First-principles data

r2SCAN predicts that K2O6SnTe (R3, rhombohedral) (remark: without LO-TO splitting) has a highest optical phonon frequency at Γ of 673 cm^-1.
SevenNet-0 (machine-learned potential) predicts that BaSr3Zn2 (P4mm, tetragonal) ([001] axis strained uniaxially by +1%) (remark: without LO-TO splitting) has a highest optical phonon frequency at Γ of 98 cm^-1.
PBEsol predicts that HfTiIr2Ag2Ga2 (P-4m2) (remark: without LO-TO splitting) has a highest optical phonon frequency at Γ of 251 cm^-1.
PBEsol predicts that L10 IrV (P4/mmm, tetragonal) (under biaxial strain of -0.5% in the (100) plane) (remark: without LO-TO splitting) has a highest optical phonon frequency at Γ of 251 cm^-1.
Measurements on unstrained GeO2 (P3121) find a highest zone-centre phonon of 960 cm⁻¹ (Raman). LDA predicts that quartz-type germanium dioxide (under biaxial strain of -3% in the (0001) plane) (remark: without LO-TO splitting) has a highest optical phonon frequency at Γ of 861 cm^-1.
PBEsol gives AgBiEu (P63mc, hexagonal) (remark: without LO-TO splitting) a highest optical phonon frequency at Γ of 130 cm^-1.
PBEsol predicts that BaCuGa (P-6m2, hexagonal) (remark: without LO-TO splitting) has a highest optical phonon frequency at Γ of 168 cm^-1.
HSE06 gives NbSb2Sn2Zr (P4mm, tetragonal) (at the lattice parameters of ZrNbGe2Sb2) (remark: without LO-TO splitting) a highest optical phonon frequency at Γ of 286 cm^-1.
PBEsol predicts that Nb2Pt (I4/mcm, tetragonal) (pressure: 3 GPa) (remark: without LO-TO splitting) has a highest optical phonon frequency at Γ of 274 cm^-1.
LDA gives Ca2HgO2Cl2 (C2/m) (remark: without LO-TO splitting) a highest optical phonon frequency at Γ of 594 cm^-1.
PBEsol gives HfSi3C4 (Amm2) (on the lattice of TiSi3C4) (remark: without LO-TO splitting) a highest optical phonon frequency at Γ of 895 cm^-1.
PBEsol predicts that Ba2Al7Ge (P-4m2) (remark: without LO-TO splitting) has a highest optical phonon frequency at Γ of 346 cm^-1.
PBEsol gives Pt2S7Sn2Te (Cm, monoclinic) (+1.8% shear, axes [001] and [010]) (remark: without LO-TO splitting) a highest optical phonon frequency at Γ of 333 cm^-1.
PET-OMat-S (machine-learned potential) gives Al3AsGaN3 (Pm, monoclinic) ([100] axis strained uniaxially by +0.8%) (remark: without LO-TO splitting) a highest optical phonon frequency at Γ of 708 cm^-1.
PET-OMat-S (machine-learned potential) gives PbTa2 (I4/mmm, tetragonal) (remark: without LO-TO splitting) a highest optical phonon frequency at Γ of 157 cm^-1.
SevenNet-l3i5 (machine-learned potential) predicts that Mg2CdZnSe4 (R3m) (on the lattice of Mg2CdZnS4) (remark: without LO-TO splitting) has a highest optical phonon frequency at Γ of 363 cm^-1.
HSE06 gives CsN4RbV2 (F-43m, cubic) ([110] axis strained uniaxially by -1%) (remark: without LO-TO splitting) a highest optical phonon frequency at Γ of 1100 cm^-1.
r2SCAN gives BaGa2Te4 (P4/nbm, tetragonal) (remark: without LO-TO splitting) a highest optical phonon frequency at Γ of 234 cm^-1.
PBEsol predicts that AlNiSb (F-43m, cubic) (remark: without LO-TO splitting) has a highest optical phonon frequency at Γ of 243 cm^-1.
LDA gives Si3Sn (Pmmn, orthorhombic) (-2.25% equibiaxial strain in (010), other strain components zero) (remark: without LO-TO splitting) a highest optical phonon frequency at Γ of 514 cm^-1.
PBEsol gives AgSSb (Pmn21, orthorhombic) (at the lattice parameters of CuSbS) (remark: without LO-TO splitting) a highest optical phonon frequency at Γ of 360 cm^-1.
rVV10 predicts that MgSnTe2 (P3m1, trigonal) (remark: without LO-TO splitting) has a highest optical phonon frequency at Γ of 262 cm^-1.
PBEsol gives CuGe3Sr (I4mm, tetragonal) (remark: without LO-TO splitting) a highest optical phonon frequency at Γ of 223 cm^-1.
rVV10+SOC gives fluorite-type PtAl2 (Fm-3m) (-2.4% uniaxial strain along [111]) (remark: without LO-TO splitting) a highest optical phonon frequency at Γ of 280 cm^-1.